Computed values

HSE06@PBE predicts that Ag2TaNbO6 [R3] (+1% biaxial strain in the (0001) plane) has a calculated smallest direct gap of 3.922 eV. PBEsol gives NaSbO3 [R-3] (on the lattice of NaBiO3) a calculated smallest direct gap of 2.056 eV. In the lab, unstrained NaSbO3 (ilmenite, R-3) shows a band gap of 3.6 eV. PBE0@PBE gives CdSr3F8 [Pm-3m] a calculated smallest direct gap of 7.783 eV. PBE predicts that SnZnO3 [R3c] (biaxially strained by -2.4% in the (0001) plane) has a calculated smallest direct gap of 1.134 eV. Measurements on unstrained SnZnO3 (R3c) find a band gap of 3.4 eV. HSE06 gives PbYAsI2 [P-6m2] a calculated smallest direct gap of 1.318 eV. PBE gives SnFe2PbO6 [R3] (applied [1-100]–[11-20] shear of +2.25%) a calculated smallest direct gap of 0.490 eV. HSE06@PBE predicts that PbSnSSe [Amm2] (-2% uniaxial strain along [100]) has a calculated smallest direct gap of 1.077 eV. HSE06@PBE gives ordered MoSe1.25S0.75 [Cm] (uniaxial [010] strain of -0.5%) a calculated smallest direct gap of 1.849 eV. HSE06 predicts that WZ InP has a calculated smallest direct gap of 1.533 eV. Experimentally, InP (P63mc) has a band gap of 1.42 eV (nanostructure, 300 K, photoluminescence). LDA (VWN) gives ordered Sn0.125Si0.375Ge0.5 [P-43m] a calculated smallest direct gap of 0.176 eV. mBJ predicts that Ga3AlSb4 [Pmm2] (-0.75% uniaxial strain along [010]) has a calculated smallest direct gap of 1.092 eV. HSEsol gives AlPb2BiO6 [Fm-3m] a calculated smallest direct gap of 1.070 eV. HSEsol predicts that SnPSe3 [P2_1/c] (uniaxial [100] strain of -2%) has a calculated smallest direct gap of 1.990 eV. Experiment gives unstrained SnPSe3 (P21/c) a band gap of 1.73 eV (single crystal). PBEsol gives TiHfCs4Cl12 [R-3m] (at 8 GPa) a calculated smallest direct gap of 2.254 eV. HSE06@PBE predicts that ordered In0.75Ga0.25Se [P3m1] (biaxially strained by -3% in the (0001) plane) has a calculated smallest direct gap of 1.568 eV. HSE03 gives SnMnO3 [R-3] (at the lattice parameters of MnGeO3) a calculated smallest direct gap of 2.316 eV and a largest spin moment on one atom of 4.508 μB.